Calculated properties

## ScHfSnN (P-3m1)
r2SCAN+SOC results
volume: 16.7 Å³ per atom

## Nb2IrRh (P4/mmm)
MS2 results
volume: 15.6 Å³ per atom

## HfPdCuIn (F-43m)
mBEEF results
volume: 16.6 Å³ per atom

## 1T-niobium ditelluride (P-3m1), under uniaxial strain of -0.5% in the [1-100] direction
rev-vdW-DF2 results
volume: 27.8 Å³ per atom
experimental value: unstrained NbTe2 (C2/m): volume = 26.20 Å³/atom (diffraction)

## PbCd2Se3 (Imm2)
MACE-MPA-0 (machine-learned potential) results
volume: 33.7 Å³ per atom

## MoP (P-6m2)
optB88-vdW results
volume: 14.8 Å³ per atom
experimental value: volume = 14.35 Å³/atom (diffraction)

## GeInF5 (C2/c)
GGA-PBEsol results
remark: doubtful: it relaxed to a cell whose proportions differ from the given one's by over 8%
volume: 16.2 Å³ per atom

## sodium tin trichloride (NaSnCl3) (R3c)
mBEEF results
volume: 30.2 Å³ per atom

## Mn2Co2HfZrSi4 (C222)
r2SCAN+rVV10 results
volume: 13.5 Å³ per atom

## Ti3Se2S4 (C2/m), at 1 GPa
r2SCAN+D3(BJ) results
volume: 19.5 Å³ per atom

## Ba2Y2LiAg3 (I4mm)
GGA-PBEsol results
volume: 27.5 Å³ per atom

## ZrNi5As (P4/mmm)
OFR2 results
volume: 12.9 Å³ per atom

## TaNbW4Mo2 (P-4m2)
PET-MAD-S 1.6 (machine-learned potential) results
volume: 16.4 Å³ per atom

## CuC4N2H4Cl2 (C2/m), P = 3 GPa
rVV10 results
volume: 10.5 Å³ per atom
experimental value: CuC4N2H4Cl2 (C2/m) at ambient pressure: volume = 11.75 Å³/atom (295 K, diffraction)

## SrCaAuSb (F-43m)
GGA-PBEsol results
volume: 27.3 Å³ per atom

## YAuOSe (Cmme)
GGA-PBEsol results
volume: 18.2 Å³ per atom

## Sc4Nb4Sn3Ge (I4mm)
r2SCAN+SOC results
volume: 21.0 Å³ per atom

## NaScO2 (P63/mmc)
r2SCAN+rVV10+SOC results
volume: 11.6 Å³ per atom
experimental value: NaScO2 (R-3m): volume = 11.77 Å³/atom (diffraction)

## PbCd5Te5S (R3)
r²SCAN results
volume: 34.8 Å³ per atom

## NaAl2BiO6 (R3)
r2SCAN+D3(BJ)-ATM results
volume: 10.3 Å³ per atom

## BeZnHg4Se4Te2 (Cm), P = 4 GPa
r²SCAN results
volume: 25.8 Å³ per atom

## TiMo3Si2C6 (P3m1)
r²SCAN results
volume: 12.0 Å³ per atom

## KNaLiAsS4 (I-4)
GGA-PBEsol results
volume: 23.4 Å³ per atom

## Zr3NbPd8 (C2/m)
GGA-PBEsol results
volume: 16.4 Å³ per atom

## HfNb3N4 (Pmm2)
r²SCAN results
volume: 10.9 Å³ per atom

## double perovskite strontium magnesium molybdate (I4/m)
r²SCAN results
volume: 12.3 Å³ per atom
experimental value: Sr2MgMoO6 (P-1): volume = 12.27 Å³/atom (diffraction)

## CsZn4P3 (P4/mmm), under uniaxial strain of +2.4% in the [001] direction
GGA-PBEsol results
volume: 21.0 Å³ per atom
experimental value: unstrained CsZn4P3 (P4/mmm): volume = 21.56 Å³/atom (200 K, diffraction)

## Pb2SeS (C2/m)
GGA-PBEsol results
volume: 27.0 Å³ per atom

## Ta4C (I41/amd)
r²SCAN results
volume: 15.6 Å³ per atom

## BaCaAuAs (F-43m)
r²SCAN results
volume: 27.9 Å³ per atom

## CdHgSeTe (P3m1)
r²SCAN results
volume: 32.3 Å³ per atom

## AlB3P4 (Cm), under biaxial strain of +1.6% in the (010) plane
GGA-PBEsol results
volume: 13.9 Å³ per atom